Q: What does LDA give for Ir7Ta in Fm-3m?
A: The density of states within about 0.2 eV of the Fermi energy is 0.816 states/eV per atom.

In the lab, unstrained MoFeCa2O6 (P21/c) shows an ordered moment of 4 μB (for Fe, neutron diffraction).
Q: What does r2SCAN give for MoFeCa2O6 in I4/m (on the lattice of Sr2FeMoO6)?
A: The density of states within about 0.2 eV of the Fermi energy is 0.202 states/eV per atom, the spin polarisation near the Fermi level is -100 % and the highest spin moment of any atom is 3.924 Bohr magnetons.

Task: estimate the HSE06 result for WV4C4N in R-3m.
Answer: density of states within about 0.2 eV of the Fermi energy 0.387 states/eV per atom

Task: estimate the LDA result for Cr3Si-type Nb3Si (-1.5% biaxial strain in the (001) plane).
Answer: density of states within about 0.2 eV of the Fermi energy 1.204 states/eV per atom

Q: What does r2SCAN give for AuRhV in I4mm?
A: The density of states within about 0.2 eV of the Fermi energy is 0.837 states/eV per atom and the Fermi-surface average of vF is 2.545 10⁵ m/s.

Q: What does r2SCAN give for ZnAu5 in P-62m (-0.5% uniaxial strain along [0001])?
A: The density of states within about 0.2 eV of the Fermi energy is 0.263 states/eV per atom, the E_strained − E_unstrained is 0.166 meV per atom and the uniaxial stress (+ tensile, − compressive) is -0.283 GPa.

Task: estimate the PBEsol result for RhCo7 in Fm-3m (remark: doubtful).
Answer: density of states within about 0.2 eV of the Fermi energy 1.169 states/eV per atom

Q: What does r2SCAN give for Ti2Ag5 in I4/mmm (-1.5% uniaxial strain along [100])?
A: The density of states within about 0.2 eV of the Fermi energy is 0.426 states/eV per atom, the E_strained − E_unstrained is 1.256 meV per atom and the uniaxial stress (+ tensile, − compressive) is -1.557 GPa.

Q: What does LDA give for iridium monoboride (IrB) in P-6m2?
A: The density of states within about 0.2 eV of the Fermi energy is 0.397 states/eV per atom and the Fermi-surface average of vF is 4.494 10⁵ m/s.

Q: What does MS2 give for SnGe in F-43m?
A: The density of states within about 0.2 eV of the Fermi energy is 0.019 states/eV per atom.

Q: What does PBEsol give for La2NBi in P4/nmm?
A: The density of states within about 0.2 eV of the Fermi energy is 0.142 states/eV per atom.

Q: What does MS-PBEl give for AuFe2Zr3 in P4/mmm?
A: The density of states within about 0.2 eV of the Fermi energy is 0.650 states/eV per atom.

Q: What does r2SCAN give for Zr3KO6 in Cm?
A: The density of states within about 0.2 eV of the Fermi energy is 0.455 states/eV per atom.

Task: estimate the r2SCAN result for MgAu4Ca5 in P4/mmm.
Answer: density of states within about 0.2 eV of the Fermi energy 0.651 states/eV per atom

Task: estimate the HSE06 result for In2Fe6N in Fm-3m (remark: doubtful).
Answer: density of states within about 0.2 eV of the Fermi energy 0.297 states/eV per atom

Q: What does MS-PBEl give for Co5IrMo2 in Amm2?
A: The density of states within about 0.2 eV of the Fermi energy is 0.589 states/eV per atom, the spin polarisation near the Fermi level is 20.32 % and the highest spin moment of any atom is 1.073 Bohr magnetons.

Q: What does TM give for AuSi2 in I4/mmm?
A: The density of states within about 0.2 eV of the Fermi energy is 0.479 states/eV per atom and the Fermi-surface average of vF is 9.305 10⁵ m/s.

Task: estimate the PBEsol result for Hf2B3C in Imm2 (-1% uniaxial strain along [010]).
Answer: density of states within about 0.2 eV of the Fermi energy 0.281 states/eV per atom, E_strained − E_unstrained 0.862 meV per atom and uniaxial stress (+ tensile, − compressive) -2.913 GPa

In experiments on GaFe3 (Fm-3m), the ordered moment is 2.5 μB (for Fe).
Task: estimate the TM result for D019 GaFe3 in P63/mmc (spins parallel).
Answer: density of states within about 0.2 eV of the Fermi energy 0.559 states/eV per atom, spin polarisation near the Fermi level -36.28 % and highest spin moment of any atom 2.257 Bohr magnetons

Q: What does PBEsol give for Co3RuGeSi3 in R3 (-1% biaxial strain in the (0001) plane)?
A: The density of states within about 0.2 eV of the Fermi energy is 0.588 states/eV per atom, the spin polarisation near the Fermi level is -36.94 %, the highest spin moment of any atom is 0.275 Bohr magnetons, the E_strained − E_unstrained is 2.707 meV per atom and the half-trace of the in-plane stress tensor (compression negative) is -3.915 GPa.

Q: What does SCAN give for Bi2Ru in C2/m?
A: The density of states within about 0.2 eV of the Fermi energy is 0.586 states/eV per atom.

Q: What does WC give for ZrTi2SrO6 in P4/mmm?
A: The density of states within about 0.2 eV of the Fermi energy is 0.493 states/eV per atom.

Q: What does HSE06 give for Fe5Co in Amm2 (+2.4% uniaxial strain along [100])?
A: The density of states within about 0.2 eV of the Fermi energy is 0.418 states/eV per atom, the spin polarisation near the Fermi level is -51.39 % and the highest spin moment of any atom is 2.948 Bohr magnetons.

Q: What does MGGAC give for CuCoRhW in F-43m?
A: The density of states within about 0.2 eV of the Fermi energy is 0.598 states/eV per atom, the Fermi-surface average of vF is 2.576 10⁵ m/s and the spin polarisation near the Fermi level is 71.69 %.